| Crystal | Symmetry | Case | Method | Remark | Result | lab value |
|---|---|---|---|---|---|---|
| Ca5Ge3O11 | P-1 | - | r2SCAN | - | formation energy -2.72 eV atom⁻¹ | - |
| Sr2LaGaO5 | Fmmm | - | HSE06 | - | magnetic moment 0.00 μ_B/atom | - |
| β-LaSc3(BO3)4 | R32 | - | r2SCAN | - | volumetric mass density 3.80 g/cc; decomposition energy (negative if stable) -6 meV atom⁻¹; crystal binding energy relative to isolated atoms 7.04 eV atom⁻¹ | LaSc3(BO3)4 (phase not stated): density = 3.8 g/cm³ (single crystal) |
| Zn2SnSiAs4 | I-4 | - | r²SCAN+rVV10 | - | Wulff shape elongation 1.04; flatness of the crystal's equilibrium form 1; area fraction of the dominant facet family in the Wulff shape 38 %; area-weighted mean surface energy from the Wulff construction 0.89 J/m^2; E_form (5 nm NP) -0.090 eV atom⁻¹; Wulff shape sphericity Ψ 0.96 | - |
| NbNiSi | Pnma | - | r²SCAN+rVV10 | - | bulk elastic modulus 226 GPa | - |
| wurtzite TlAs | - | - | HSE06 | - | computed energy band gap 0.00 eV | - |
| B2 PdCu | - | neutral V_Pd defect | r2SCAN | - | total magnetic moment difference (cell with one vacancy minus perfect cell) 0.00 μ_B | - |
| Ba4Ag4Ge2Te9 | Pbam | - | r2SCAN | - | bulk elastic modulus 35 GPa | - |
| VCoAl | Cmcm | - | r2SCAN | - | formation energy -0.37 eV atom⁻¹ | - |
| KAu2Zn2 | I4/mmm | (001) face | r²SCAN+rVV10 | - | work function Φ 2.47 eV | - |
| Ca8Pt7TiF48 | R-3 | - | r²SCAN0 | - | mean atomic volume 14.9 Å³ per atom | - |
| HgIn4As4Se | R3m | H_i defect | a hydrogen-like model (on r²SCAN+rVV10's band mass) | a hydrogen-like estimate | deepest defect transition level, from the nearer of the VBM and CBM 0.00 eV; donor transition level below the conduction band minimum 0.00 eV | - |
| ThCu2P2 | P-3m1 | (10-12) face | r2SCAN | - | surface energy per unit area 0.79 J/m^2 | - |
| BaAuSb | P6_3/mmc | - | r2SCAN | - | mean atomic volume 31.3 Å³ per atom | volume = 30.23 Å³/atom (diffraction) |
| Sn3GeO5 | P2_1 | - | r2SCAN | - | volumetric mass density 5.69 g/cc; decomposition energy (negative if stable) 90 meV atom⁻¹; crystal binding energy relative to isolated atoms 4.56 eV atom⁻¹ | - |
| Sr7SnTa32O88 | P312 | - | r2SCAN | - | magnetic moment 0.00 μ_B/atom | - |
| GdZnGe | P6_3/mmc | - | r²SCAN+rVV10 | - | surface energy of the most stable facet and termination 1.36 J/m^2 | - |
| ScMo | P4/nmm | - | PBEsol | - | mean atomic volume 18.9 Å³ per atom | - |
| 3C-SiC | F-43m | (110) surface, slab: large | the study of adsorption in HSE06+D4 (starting from r²SCAN's structures) | - | energy change on oxygen adsorption using the HSE06 hybrid functional with Grimme's D4 dispersion 0.89 eV; energy change on sulfur adsorption using the HSE06 hybrid functional with Grimme's D4 dispersion -1.40 eV; oxygen adsorption energy minus sulfur adsorption energy using HSE06 with the D4 dispersion correction 2.291 eV | - |
| double perovskite Sr2CoTeO6 | - | - | r2SCAN | - | mean atomic volume 12.6 Å³ per atom | - |
| Si16OS31 | C2 | - | B3LYP | - | formation energy -0.76 eV atom⁻¹ | - |
| Ga2TeSe2 | I41md | - | HSE06+D3 | - | formation energy -0.59 eV atom⁻¹ | - |
| YCoAsO | P4/nmm | - | r2SCAN | - | volumetric mass density 6.48 g/cc; decomposition energy (negative if stable) 11 meV atom⁻¹; crystal binding energy relative to isolated atoms 5.61 eV atom⁻¹; density of states at the Fermi level 0.24 per eV per atom | - |
| Zr2NiAs2 | P63/mmc | (10-13) surface, no spin | r²SCAN+rVV10 | - | work function Φ 4.18 eV | - |
| La3Ga4Ge4 | P2/m | (103) face | r²SCAN+rVV10 | - | surface energy per unit area 1.10 J/m^2 | - |
| CaYAlO4 | R3m | (10-14) face | r2SCAN | may be polar | surface energy per unit area 0.97 J/m^2 | - |
| Li4Ni3Mn3W2O16 | Cm | - | r²SCAN+U | - | maximum local magnetic moment 3.29 μ_B; μ_0M_s 0.04 T; E(lowest non-FM order) − E(FM) -28 meV per magnetic atom | - |
| CaTa2O6 | P-31m | - | r²SCAN+rVV10 | - | mean atomic volume 13.1 Å³ per atom | CaTa2O6 (Pnma): volume = 12.41 Å³/atom (diffraction) |
| Hf3O3N2 | Cmcm | Al on Hf's site | r²SCAN, against HSE06's band edges | - | donor transition level below the conduction band minimum 3.47 eV; E_A − E_V 1.11 eV; deepest defect transition level, from the nearer of the VBM and CBM 1.11 eV | - |
| Pr2ScSi2 | P4/mbm | (211) surface | r2SCAN | - | work function Φ 3.21 eV | - |
| double perovskite Sr2ZnMoO6 | I4/m | - | r2SCAN | - | mean atomic volume 12.4 Å³ per atom | volume = 12.46 Å³/atom (diffraction) |
| Mg2Mn2Nb2O9 | P-3c1 | - | HSE06 | - | mean atomic volume 11.2 Å³ per atom | - |